Simulation summary

Compound & Space group & System & Functional & Remark & Result & observed \\
\hline
monoclinic ordered Ta$_{0.5}$Nb$_{0.5}$Al$_{3}$ & No. 12 & Hg$_{\mathrm{Al}}$ defect (next to 8 Al, 3 Nb and 1 Ta), sublattice concentration 1/18 & DFT (PBE) & - & density of states within about 0.4 eV of the Fermi level 0.222 states/eV per atom & - \\
HfTiNb2Ge8 & C222 & - & WC & - & energy of formation -0.47 eV/atom & - \\
rhombohedral ordered In$_{0.5}$Al$_{0.5}$P$_{0.5}$As$_{0.5}$ & No. 160 & - & PET-OMat-S (machine-learned potential) & - & volume 24.9 Å³/atom & - \\
hexagonal GeSiCSn & No. 186 & Ga$_{\mathrm{Ge}}$ defect, sublattice concentration 1/8 & r2SCAN meta-GGA & - & density of states within about 0.4 eV of the Fermi level 0.085 states/eV per atom & - \\
monoclinic Pt$_{3}$Zn$_{3}$Ge$_{2}$ & No. 6 & Al$_{\mathrm{Zn}}$ defect (next to 5 Pt and 1 Zn), sublattice concentration 1/12 & DFT (PBEsol) & - & substitution energy -0.88 eV & - \\
ordered W$_{0.5}$Mo$_{0.5}$Si$_{2}$ & - & (100)-oriented film, approximately 8 Å in thickness, {001}-oriented in the parent tetragonal frame, aluminum in place of the outermost silicon & DFT (PBE) & - & mean distance to the nearest neighbour 2.605 Å; height between the outermost atoms 6.617 Å; distance from a replaced site to the nearest atom of the rest of the film 2.632 Å & - \\
monoclinic Ba$_{2}$LaTaO$_{6}$ & No. 12 & (010) slab, 9.1 Å thick film & DFT (PBEsol) & - & ionization energy 5.07 eV & - \\
orthorhombic copper diselenide & - & (100) slab, 7.5 Å thick film & SevenNet-l3i5 (machine-learned potential) & - & surface energy 0.22 J/m2 & - \\
hexagonal TiTaSi$_{2}$ & No. 187 & V$_{\mathrm{Ti}}^{×}$ defect, cell size N$_{atoms}$ = 36 & DFT (PBEsol) & - & density of states within about 0.4 eV of the Fermi level 0.584 states/eV per atom & - \\
Co & Fm-3m & - & DFT (PBE) & - & density of states within about 0.2 eV of the Fermi level 1.118 states/eV per atom; mean Fermi velocity 3.852 10⁵ m/s; spin polarisation near the Fermi level -73.42 %; largest spin moment on one atom 1.702 μB & Co (cubic close-packed (fcc), nanocrystalline, Fm-3m): ordered moment = 1.8 μB (film, 21.6 nm, for Co, 300 K, SQUID magnetometry) \\
rhombohedral ordered Ga$_{0.6}$Al$_{0.4}$P & No. 160 & (11$\bar{2}$0) slab, 3.9 Å thick film & WC & - & ionization energy 5.64 eV & - \\
PdAuAg6 & P4/mmm & neutral Pd-on-Au antisite, 32-atom cell & WC & - & density of states within about 0.4 eV of the Fermi level 0.261 states/eV per atom & - \\
Ni4InSb & P-6m2 & (11-20) surface, 6.3 Å film & DFT (PBE) & doubtful: it includes the strain energy of another functional's geometry & surface energy 0.88 J/m2 & - \\
rhombohedral InGaS$_{3}$ & No. 161 & - & r2SCAN+D3(BJ) & - & energy of formation -0.77 eV/atom & - \\
rocksalt strontium monotelluride & - & (110) slab, 4.8 Å thick film & RPBE & - & theoretical band gap 2.29 eV & bulk SrTe (Fm-3m): smallest direct gap = 3.6 eV (optical spectroscopy) \\
tetragonal TiNbRu$_{2}$ & No. 123 & - & DFT (PBEsol) & - & volume 14.7 Å³/atom & - \\